Crystal, Space group, Case, Method, Remark, Result, observed
RuCu₄Al₁₀, "R3̄m, #166", "Cd on the Al site (CdAl) (site 5 of 5), with 10% cadmium", PBEsol, -, unit-cell parameter a 4.079 Å; lattice parameter c 50.89 Å; average of the 4 shortest interatomic distances from the doping site 2.591 Å; lattice volume change on a per-atom basis 2.497 %, -
TiNbO4, P-421m, "neutral O vacancy (next to 1 Nb and 2 Ti), 24-atom cell, from the pure elements", PBE, doubtful: it includes the strain energy of another functional's geometry, E_form 5.57 eV, -
rock salt lead selenide(1 1 0), "Fm3̄m, #225", 6.5 Å thick film, revPBE, -, work function φ 4.02 eV, -
In₃GaTe₄(1 0 0), "I4̄2m, #121", 4.1 Å thick film, r²SCAN, -, electron affinity (EA) 4.36 eV, -
In₃Ga₃Sb₅As, "Cm, #8", -, LDA, -, "energy of mixing ΔE_mix (reference states: InGaSb₂ and InGaAs₂, both in space group R3m) -4.135 meV per atom", -
α-quartz silica(0001), "P3₂21, #154", 10.9 Å thick film, r²SCAN, -, mean nearest-neighbour distance 1.589 Å; geometric slab thickness excluding atomic radii 10.03 Å; shortest interatomic distance d_min 1.513 Å, -
VNbSe4, P2/m, "sheet, 1 layer", vdW-DF-cx, -, max. atomic spin moment m_s 1.105 μB, -
Bi2Te3-type In2Te3, R-3m, -, PBE+D3(BJ), -, D(E) averaged from about 0.2 eV below to about 0.2 eV above E_F 0.269 states/eV per atom, -
nickel diantimonide(0 1 0), "Pnnm, #58", 9.6 Å thick film, PBE, -, work function φ 4.54 eV, -
Y2ScInN4, P4mm, "S substituting for N (next to 4 In, 1 Sc and 1 Y), 1 in 16", SevenNet-0+D3(BJ) (machine-learned potential), -, substitutional energy 0.52 eV, -
rutile hafnium oxide(1 0 0), "P4₂/mnm, #136", 7.2 Å thick film, PBEsol, -, ionisation energy 7.56 eV, -
Pd2GeSi, P21, -, PBE, -, shortest interatomic distance d_min 2.447 Å, -
Mo₃GeSi₅, "Fmm2, #42", "neutral Si monovacancy (VSi) (next to 3 Ge, 5 Mo and 2 Si), supercell size: 27 atoms, reference: pure elements", r²SCAN, -, E_form 2.68 eV, -
SrTiNi₂Sb₂(112̄0), "R3m, #160", 8.6 Å thick film, PBE, -, ionisation energy 3.72 eV, -
defect chalcopyrite cadmium gallium telluride, -, -, PBE, -, unit-cell parameter a 6.252 Å; lattice parameter c 12.00 Å, "a = 6.093, c = 11.81 Å (defect chalcopyrite, 298 K)"
BiSb3SeTe5, Cm, "neutral Sb-on-Te antisite (site 2 of 5), 30-atom cell, from the pure elements", SevenNet-l3i5 (machine-learned potential), doubtful: it includes the strain energy of another functional's geometry, E_form 0.42 eV, -
beta-silicon nitride, -, -, r²SCAN, doubtful: it includes the strain energy of another functional's geometry, formation energy per atom -1.33 eV atom⁻¹, "formation enthalpy = -1.226 eV/atom (powder, 298.15 K, fluorine combustion calorimetry)"
Nowotny–Juza lithium zinc phosphide, -, "Ni on the Li site (NiLi), on 1 of 16 sublattice sites", PET-OMat-S (machine-learned potential), -, substitutional energy 1.82 eV, -
FeCo2, -, "(0001) film, about 12 Å thick ({111} on the underlying cubic axes), with Pt for the outermost Co", LDA, -, computed energy band gap 0.00 eV, -
pyrite-type palladium diselenide(0 0 1), -, 6.1 Å thick film, PET-MAD-S 1.6 (machine-learned potential), -, γ_surf 0.23 J m-2, -
WC-type tantalum nitride(112̄0), -, 5.9 Å thick film, PET-MAD-S 1.6 (machine-learned potential), -, γ_surf 3.30 J m-2, -
Ti₃Nb₃Al₂C₄, "P3̄m1, #164", -, SevenNet-l3i5 (machine-learned potential), -, B_0 177 GPa, -
CrB-type vanadium monoboride(0 0 1), -, 4.5 Å thick film, PBE, -, work function φ 4.14 eV, -
In₂AlAs₃(1 0 0), "I4̄m2, #119", 10.5 Å thick film, PBE, doubtful: it includes the strain energy of another functional's geometry, γ_surf 0.53 J m-2, -